Computed values

trigonal MgZnO2 [P3m1], superlattice with 2/2 periodicity by r2SCAN => D_calc 4.271 g/cm³, nearest-neighbor distance averaged over all atoms 1.971 Å, lattice parameter a 3.259 Å, c lattice constant 10.29 Å, average distance from Zn to its 4 nearest neighbors 1.981 Å, average distance from Mg to its 4 nearest neighbors 1.968 Å
Ga2AlN3 [Cmc21] by HISS => calculated direct band gap 4.918 eV; vs observed: Ga2AlN3 (alloy, P63mc): band gap 4.09 eV (film, photoluminescence peak)
hexagonal MgNi2Al [P63/mmc] by MACE-MPA-0 (machine-learned potential) => bulk modulus B0 103 GPa
monoclinic Sc5GaN6 [Cm] by PET-OMAD-S (machine-learned potential) => transverse wave speed cT in a polycrystalline solid 3.515 km s⁻¹, elastic Debye temperature θD 492.0 K
AgCuSc2Se4 [I-42m] by PET-OMAD-S (machine-learned potential) => mean atomic volume 25 Å3/atom
cubic Ta6GaSi [Pm-3] by HSE06 => calculated bandgap energy 0.0 eV
trigonal Ir2Ni [P-3m1], [11-20] axis strained uniaxially by -1% by HISS => calculated bandgap energy 0.0 eV
SrGa2O4 [C2] by PBEsol => calculated bandgap energy 2.9 eV; vs observed: SrGa2O4 (phase not stated): optical gap 4.7 eV (optical absorption)
rhombohedral LuGaO3 [R-3c] by r2SCAN => ΔHf -2.9 eV/atom
monoclinic Cd2Si2P3Sb [C2] by r2SCAN => lowest optical phonon frequency at Γ (imaginary shown as negative) 58.83 1/cm
Mg2LiNi [P4/mmm] by r2SCAN => mean atomic volume 16 Å3/atom
PtCoNi2Si2 [P4mm] by rev-vdW-DF2 => ΔHf -0.5 eV/atom
Y2Ag2Te3Se [Cm] by WC (remark: doubtful: it includes the strain energy of another functional's geometry) => ΔHf -1.0 eV/atom
orthorhombic ZnNi2V2O8 [Cmce] by PBEsol => directionally averaged hole effective mass (harmonic mean) 2.000 m0, Hill-averaged shear modulus GH 61.61 GPa, modulus of elasticity (Hill average) 161.0 GPa, maximum zone-centre phonon frequency ω_max of the modelled cell 844.7 1/cm, largest on-site spin moment 1.489 μB, energy relative to the composition-weighted average of Zn3V2O8 and Ni3V2O8 in their Cmce forms 3.138 meV per atom
hexagonal Ba7SrO8 [P-6m2] by PET-OMAD-S (machine-learned potential) => average lattice thermal conductivity at 300 K 2.221 W/m-K, lattice contribution to the thermal conductivity normal to the c axis at 300 K 1.962 W/m-K, κL along the c axis at 300 K 2.741 W/m-K, orientation-averaged phonon thermal conductivity at 300 K for isotopically pure material 2.224 W/m-K
orthorhombic Zn5S2Se3 [Imm2] by PBEsol => lowest optical phonon frequency at Γ (imaginary shown as negative) 54.65 1/cm, average lattice thermal conductivity at 300 K 15.73 W/m-K, orientation-averaged phonon thermal conductivity at 300 K for isotopically pure material 16.36 W/m-K
rhombohedral NaLuSb2O6 [R3] by r2SCAN (remark: doubtful: two programs disagree under PBEsol) => static dielectric constant 13
tetragonal Al2Pt [I4/mcm], keeping the Al2Cu lattice by HISS => calculated bandgap energy 0.0 eV; vs observed: unstrained Al2Pt (Fm-3m): band gap 0 eV (a metal, no gap)
orthorhombic Sc6AlN7 [Immm], under biaxial strain of +1.6% in the (001) plane by r2SCAN => E_strain 8.652 meV per atom, average in-plane stress (tensile positive) 7.700 GPa
trigonal GaAl2N3 [P3m1], 4.5 GPa by PBEsol (remark: without LO-TO splitting) => maximum zone-center phonon frequency (no LO-TO splitting) 793 1/cm
cubic IrPdCuAl [F-43m], [110] axis strained uniaxially by -1% by r2SCAN (remark: without LO-TO splitting) => maximum zone-center phonon frequency (no LO-TO splitting) 304 1/cm
rhombohedral FrRb2Ag3P2 [R-3m] by HSE06 => ΔHf -0.3 eV/atom
rhombohedral BeZn4S4Te [R3m], [11-20] axis strained uniaxially by -1.2% by HISS => calculated direct band gap 1.489 eV, E_strain 0.891 meV per atom, σ (uniaxial, tension positive) -1.181 GPa
TiAu2Ga [Fm-3m] by r2SCAN (remark: doubtful: the average over energy may be far from the value at the Fermi level itself, and can even change the other way) => mean density of states in a window of roughly ±0.2 eV centred on EF 0.468 states/eV per atom